- zinc-blende Si₀.₅Ge₀.₅: DFT-PBEsol computed Eg^dir 1.310 eV
- LiNbO₂ in P6₃/mmc, -1% (0001) biaxial strain: MACE-MPA-0 (machine-learned potential) volume 10 Å³ per atom; vs lab value: unstrained LiNbO2 (P63/mmc): volume 9.66 Å³/atom (diffraction)
- ReMoO₆ in P4/nmm: DFT-r2SCAN DOS near EF (about ±0.4 eV) 0.173 states/eV per atom, maximum zone-centre vibrational frequency of the computational cell 1015 cm-1
- Bi₆Se₂Te₇ in C2/m: r2SCAN+rVV10 reciprocal of the direction-averaged inverse hole effective mass 0.205 m_0
- ZrMoP₂ in Imm2, +0.5% uniaxial deformation along [001]: PBE+rVV10L DOS near EF (about ±0.2 eV) 0.287 states/eV per atom, E(ε) − E(0) 0.227 meV/atom, longitudinal stress in uniaxial tension (+) or compression (−) 0.888 GPa
- ordered Ge₀.₂₅Si₀.₇₅O₂ in C2, +1.5% (001) biaxial strain: HSE06@PBE computed Eg^dir 6.355 eV
- WMoSi4 in P2: DFT-PBEsol formation energy from the elements -0.5 eV per atom
- SnSi4C5 in R3m, -2.4% uniaxial strain along [1-100]: DFT-PBEsol volume 11 Å³ per atom
- ordered WS₀.₅Se₁.₅ in P3m1: DFT (LDA) (remark: doubtful: it includes the strain energy of another functional's geometry) ΔE relative to the P-3m1 ordered structure (20% unlike pairs) -0.813 meV/atom
- Cs₂AgBiF₆ in Fm-3m: DFT-PBEsol volume 21 Å³ per atom
- Y₃C₂I in P-3m1: GW (G0W0@LDA) computed Eg^dir 0.699 eV
- Pt₃PdGe₂Si₂ in Pm, +1% (001) biaxial strain: DFT-PBEsol unit-cell parameter a 5.756 angstrom, b lattice parameter 3.631 angstrom, c lattice constant 5.958 angstrom, D_calc 11.91 g cm⁻³, mean nearest-neighbour distance 2.457 angstrom, shortest Ge nearest-neighbour distance 2.492 angstrom
- GeF₂ in P2₁2₁2₁, +1% biaxial (100) strain at constant perpendicular cell length: rev-vdW-DF2 mean nearest-neighbour distance 1.905 angstrom, shortest F nearest-neighbour distance 1.898 angstrom, longest F–X distance (X = first-shell neighbor) 1.918 angstrom
- ordered Ta₀.₅Nb₀.₅S₂ in P-6m2, +2.4% biaxial (0001) strain at constant perpendicular cell length: rVV10 (remark: without LO-TO splitting) maximum zone-center phonon frequency (no LO-TO splitting) 371 cm-1
- ReFePt2 in Pmmm: PET-OMat-S (machine-learned potential) (remark: not the ground state) formation energy from the elements -0.1 eV per atom
- SrPbTi₂O₆ in P4/mmm, -2% (001) biaxial strain: DFT (LDA) computed Eg^dir 1.878 eV
- A15 V₃Ge: PET-OMat-S (machine-learned potential) volume 14 Å³ per atom; vs lab value: volume 13.69 Å³/atom (diffraction)
- wurtzite ZnO, -1.5% (0001) biaxial strain: DFT-PBEsol E(ε) − E(0) 4.292 meV/atom, half-trace of the in-plane stress tensor (compression negative) -3.210 GPa
- CoRuGeSi in Pmn21: TPSS (remark: doubtful: it includes the strain energy of another functional's geometry) formation energy from the elements -0.4 eV per atom
- W₂MoReS₈ in P-6m2: DFT (LDA) DOS near EF (about ±0.4 eV) 0.254 states/eV per atom
- GeSiCSn in R3m, -2% uniaxial deformation along [0001]: rSCAN DOS near EF (about ±0.2 eV) 0.020 states/eV per atom
- Ba3Ti2SnO9 in Cmm2: rigid-ion Morse (force field) (remark: doubtful) min. optical phonon freq. at Γ (imag. as negative) 94.23 cm-1
- HfVO₄ in I-4m2: DFT-PBE net spin moment 0.2 μB/atom
- Mg₃Pb in P6₃/mmc: DFT-PBEsol volume 23 Å³ per atom